{"compound": "AsSeF", "space_group": "P63mc", "method": "WC", "m_h* (harmonic average over directions) [m_0]": 0.801, "VRH shear modulus G [GPa]": 17.67, "Young's modulus (Voigt–Reuss–Hill average) [GPa]": 45.16, "elastic stiffness coefficient c11 [GPa]": 108.5, "elastic stiffness coefficient c12 [GPa]": 33.19}
{"compound": "Sc4CoAg3", "space_group": "P4/mmm", "method": "DFT (PBEsol)", "computed band-gap energy [eV]": 0.00}
{"compound": "MoCo3Si4", "space_group": "R3", "system": "-0.5% equibiaxial strain in (0001)", "method": "OFR2", "electronic density of states near the Fermi level (within about 0.2 eV) [states/eV per atom]": 0.730}
{"compound": "C5H3ClN2O2", "space_group": "P1", "system": "at 4 GPa", "method": "rVV10", "atomic volume [Å^3/atom]": 9.6, "lab value": "C5H3ClN2O2 (P1) at ambient pressure: volume 11.50 Å³/atom (100 K, diffraction)"}
{"compound": "Cs2BaZn2Se4", "space_group": "C2/m", "method": "DFT (PBEsol)", "K_0 [GPa]": 19}
{"compound": "Li2CdSiS2Se2", "space_group": "Cc", "system": "+1.5% biaxial strain parallel to (001), zero out-of-plane strain", "method": "DFT (PBEsol)", "m_h* (harmonic average over directions) [m_0]": 0.809, "ΔE vs. the undeformed cell [meV per atom]": 2.647, "average in-plane stress (tensile positive) [GPa]": 1.355}
{"compound": "FeCo3Al2", "space_group": "P4/mmm", "system": "+1% [001] uniaxial strain", "method": "PBEsol+DMFT", "largest long-lived d-shell local moment in the paramagnetic state [μB]": 2.517, "highest instantaneous on-site magnetic moment of the d electrons [μB]": 2.744}
{"compound": "Ca4RuO6", "space_group": "R-3c", "system": "-1.6% [0001] uniaxial strain", "method": "DFT (PBEsol)", "magnetic moment [μB/atom]": 0.18}